Compound	Symmetry	System	Functional	Remark	Result	experiment
orthorhombic V-Rh compound VRh	Cmmm	(100) surface, film thickness 17.3 Å	rev-vdW-DF2	-	density of states within about 0.2 eV of the Fermi level 1.132 states/eV per atom	-
orthorhombic yttrium copper sulfide (YCuS2)	Pnma	-	DFT-HSE06	-	volume 20.9 Å³ per atom	volume 21.06 Å³/atom (diffraction)
monoclinic yttrium lutetium silicide (YLu3Si4)	Cm	-	r2SCAN+SOC	-	density of states within about 0.4 eV of the Fermi level 0.442 states/eV per atom; energy of mixing from YSi and LuSi in the Cmcm structure 8.362 meV/atom	-
rhombohedral GaAl6N3P4	R3m	neutral missing N atom (next to 3 Al and 1 Ga), 42-atom simulation cell	SCAN	-	theoretical gap between filled and empty levels 0.000 eV	-
triclinic Ru4Sb3AsS4	P1	-	evGW@r2SCAN	-	theoretical band gap 1.53 eV	-
orthorhombic C3N	Cmmm	neutral missing N atom, 32-atom simulation cell	HSE06+D3(BJ)	doubtful: differences from other cells or methods may come from unequal k-meshes, smearings or other settings	largest spin moment on one atom 1.953 μB	-
triclinic PtTeSeS3	P-1	-	optB88-vdW	-	theoretical band gap 0.19 eV	-
monoclinic Y2C3N6	C2/m	-	DD-r2SCANH	-	theoretical widest gap near the Fermi level 4.423 eV; theoretical gap between filled and empty levels 4.423 eV	-
tetragonal GeO2	-	Ru at the Ge position, on 1 of 16 sublattice sites	HISS	-	theoretical widest gap near the Fermi level 3.948 eV; theoretical gap between filled and empty levels 3.948 eV; net spin moment of the cell 2 μB; largest spin moment on one atom 1.359 μB	undoped GeO2 (rutile, P42/mnm): band gap 4.68 eV (10 K, optical absorption)
hexagonal Y-Pd-In-Al compound Y3PdIn2Al3	P-62m	-	DFT-r2SCAN	-	volume 21.9 Å³ per atom	-
MgCrF6	P312	neutral Cr interstitial, 24-atom cell, from the pure elements	DFT-PBEsol	-	formation energy -3.40 eV	-
orthorhombic LiBC2O4F2	Cmcm	-	DFT-HSE06	-	lattice constant a 6.401 Å; lattice constant b 11.72 Å; lattice constant c 6.441 Å	-
monoclinic In4Ga3BP8	P2	neutral missing P atom (site 3 of 4), supercell size: 32 atoms, reference: pure elements	r2SCAN+D3(BJ)-ATM	-	formation energy 2.40 eV	-
CaNi2SiAs	I4mm	(100) surface, 4.0 Å film	r2SCAN+rVV10	-	theoretical band gap 0.00 eV	-
cubic Tm-Pt compound TmPt3	Pm-3m	(111) surface, film thickness 4.7 Å	DFT-PBEsol	-	work function 4.08 eV	-
cesium sodium scandium hydride (Cs2NaScH6)	-	slab model of the (110) surface, film thickness ~9 Å	mBEEF	-	electron affinity 2.13 eV	-
orthorhombic scandium selenide (Sc3Se)	Cmcm	-	DFT-HSE06	-	volume 21.3 Å³ per atom	-
hexagonal La-Pt-Ni-Zn compound La3Pt2NiZn3	P-62m	neutral interstitial Pt, supercell size: 27 atoms, reference: pure elements	r2SCAN+rVV10+SOC	doubtful: it includes the strain energy of another functional's geometry	formation energy -0.55 eV	-
scheelite YNbO4	-	-	HSE06+BSE	-	binding energy of the lowest direct exciton 0.950 eV; energy of the lowest bright exciton 5.012 eV; refractive index at 589 nm with excitons 2.191	-
Mg2InBi	P4/mmm	As substituting for Bi, 1 in 8	DFT-HSE06	-	substitution energy -0.16 eV	-
YGaCu2O4	Imm2	-	DFT-r2SCAN	-	hole mass (harmonic mean over directions) 3.722 m_e; energy of mixing from YCuO2 and GaCuO2 in the P63/mmc structure 92.82 meV/atom	-
wurtzite SiC	-	Rh at the Si position, on 1 of 36 sublattice sites	r2SCAN+D3(BJ)-ATM	doubtful	net spin moment of the cell 1 μB; largest spin moment on one atom 0.354 μB	-
monoclinic Mg6SSe5	C2/m	(010) surface, film thickness 17.2 Å	GAM	-	ionization potential 4.97 eV	-
orthorhombic Ir-Co-Ni compound IrCo6Ni5	Cmmm	neutral Ni-on-Co antisite (next to 4 Co, 2 Ir and 6 Ni), 36-atom simulation cell	DFT-r2SCAN	-	density of states within about 0.4 eV of the Fermi level 0.858 states/eV per atom; spin polarisation near the Fermi level -63.07 %; net spin moment of the cell 46.36 μB; largest spin moment on one atom 2.037 μB	-
triclinic gold germanide (Au3Ge2)	P-1	(100) surface, film thickness 14.7 Å	DFT-PBEsol	-	surface energy 0.67 J/m²	-
BaSrLaTaO6	Cm	-	DFT-PBEsol	-	volume 15.4 Å³ per atom	-
tetragonal tin sulfide (SnS)	P4/nmm	(001) surface, film thickness 11.5 Å	DFT-HSE06	-	electron affinity 3.19 eV	SnS (Pnma): electron affinity 3.65 eV (single crystal, 300 K, XPS and IPES)
orthorhombic calcium platinum oxide (Ca2PtO4)	Pbam	neutral Pt-on-Ca antisite, supercell size: 28 atoms, reference: pure elements	SevenNet-l3i5 (machine-learned potential)	-	formation energy 6.11 eV	-
Sc2Ni2GaSi	C2/m	-	DFT-HSE06	-	volume 14.6 Å³ per atom	-
YZnSn	P63/mmc	Cd substituting for Sn, 1 in 12	DFT-PBEsol	-	density of states within about 0.4 eV of the Fermi level 0.245 states/eV per atom	-
monoclinic ordered PtS0.25SeTe0.75	Pm	2D sheet, 1 monolayer	rVV10	-	formation energy -0.25 eV per atom	-
monoclinic ordered Sb2S1.5Te1.5	P2/m	2D sheet, 2-layer slab	r2SCAN+D3(BJ)	doubtful: the cells may differ in a second way, such as a distortion that only some of them made, so their differences needn't come from the stated change	theoretical smallest direct gap 0.420 eV	-